First-principles data

Task: estimate the DFT-PBE result for zinc-blende CdS (F-43m) (+3% biaxial strain in the (001) plane, other dimensions held).
Answer: energy relative to the unstrained cell 15.49 meV/atom and mean in-plane stress, positive in tension 2.985 GPa

Task: estimate the PET-OMat-S (machine-learned potential) result for C (Fd-3m).
Answer: volume 5.7 Å³ per atom
In the lab, C (Fd-3m) shows a volume of 5.67 Å³/atom (313 K, diffraction).